First-principles data

Task: estimate the PBE result for tetragonal ordered Hf0.2Ti0.8N (space group I4/m) (remark: without LO-TO splitting).
Answer: highest zone-center phonon 602 cm-1

Task: estimate the SevenNet-l3i5 (machine-learned potential) result for monoclinic IrCoSi2 (space group P21) (remark: without LO-TO splitting).
Answer: highest zone-center phonon 365 cm-1

Task: estimate the EAM (force field) result for orthorhombic TiTaW2 (space group Cmm2) (remark: without LO-TO splitting).
Answer: highest zone-center phonon 254 cm-1

Task: estimate the PBEsol result for monoclinic magnesium metagermanate (MgGeO3) (space group C2/m) (remark: without LO-TO splitting).
Answer: highest zone-center phonon 815 cm-1
In experiments on MgGeO3 (R-3), the highest zone-centre phonon is 722 cm⁻¹ (powder, Raman and infrared spectroscopy).

Q: What does PBEsol give for trigonal Sn2SiGe3 (space group P3m1) (remark: without LO-TO splitting)?
A: The highest zone-center phonon is 370 cm-1.

Task: estimate the MACE-MPA-0 (machine-learned potential) result for tetragonal Mn2FeNi (space group P4/mmm) (remark: without LO-TO splitting).
Answer: highest zone-center phonon 231 cm-1

Q: What does PBEsol give for trigonal CuZnO2 (space group P3m1) (remark: without LO-TO splitting)?
A: The highest zone-center phonon is 485 cm-1.

Task: estimate the PET-OMat-S (machine-learned potential) result for tetragonal Co2PtNiAl4 (space group P4/mmm) (remark: without LO-TO splitting).
Answer: highest zone-center phonon 356 cm-1

Task: estimate the MACE-MPA-0+D3(BJ) (machine-learned potential) result for monoclinic ordered In0.4Ga0.6As (space group Cm) (remark: without LO-TO splitting).
Answer: highest zone-center phonon 253 cm-1
When In0.4Ga0.6As (alloy, F-43m) is measured, the highest zone-centre phonon is 260 cm⁻¹ (far-infrared reflectivity).

Q: What does PBEsol give for tetragonal InGa2B2P5 (space group I-4m2) (remark: without LO-TO splitting)?
A: The highest zone-center phonon is 645 cm-1.

Task: estimate the MEAM (force field) result for trigonal CoNi2 (space group P-3m1) (remark: without LO-TO splitting).
Answer: highest zone-center phonon 278 cm-1

Q: What does PET-MAD-S 1.6 (machine-learned potential) give for rhombohedral InAlCTe (space group R3m) (remark: without LO-TO splitting)?
A: The highest zone-center phonon is 701 cm-1.

Q: What does MACE-MPA-0 (machine-learned potential) give for monoclinic IrPtSi2 (space group P21/m) (remark: without LO-TO splitting)?
A: The highest zone-center phonon is 409 cm-1.

Task: estimate the PET-OMat-S (machine-learned potential) result for NiCu6 (space group C2/m) (remark: without LO-TO splitting).
Answer: highest zone-center phonon 259 cm-1

Q: What does EAM (force field) give for tetragonal FeCoNiAl (space group P4mm) (remark: without LO-TO splitting)?
A: The highest zone-center phonon is 311 cm-1.

Q: What does PET-OMat-S (machine-learned potential) give for monoclinic Ni3Sn2Sb2 (space group C2/m) (remark: without LO-TO splitting)?
A: The highest zone-center phonon is 234 cm-1.

Task: estimate the SevenNet-0 (machine-learned potential) result for rhombohedral Zr2CO (space group R-3m) (remark: without LO-TO splitting).
Answer: highest zone-center phonon 451 cm-1

Task: estimate the PET-OMAD-S+D3(BJ) (machine-learned potential) result for AlB3N2P2 (space group Cm) (remark: without LO-TO splitting).
Answer: highest zone-center phonon 1338 cm-1

Q: What does LDA give for TiSnSe4 (space group P2/m) (remark: without LO-TO splitting)?
A: The highest zone-center phonon is 281 cm-1.

Task: estimate the PBEsol result for monoclinic BaAsBr (space group Cc) (remark: without LO-TO splitting).
Answer: highest zone-center phonon 123 cm-1

Task: estimate the PBE result for monoclinic NiBi2 (space group C2/m) (remark: without LO-TO splitting).
Answer: highest zone-center phonon 203 cm-1

Task: estimate the PBE result for orthorhombic TiPtSiGe (space group Pmc21) (remark: without LO-TO splitting).
Answer: highest zone-center phonon 373 cm-1

Task: estimate the PBEsol result for hexagonal ThRhAl (space group P-62m) (remark: without LO-TO splitting).
Answer: highest zone-center phonon 321 cm-1

Q: What does MACE-MPA-0 (machine-learned potential) give for rhombohedral ScZnAlO4 (space group R3m) (remark: without LO-TO splitting)?
A: The highest zone-center phonon is 665 cm-1.